We ran r²SCAN on ytterbium disilicide [P6/mmm, No. 191] and found that its mean atomic volume is 18.3 Å3/atom.
We ran r²SCAN on KCd(CO$_{3}$)F [P$\bar{6}$m2, No. 187] and found that its mean atomic volume is 13.9 Å3/atom. In experiments on it, the volume is 14.44 Å³/atom (293 K, diffraction).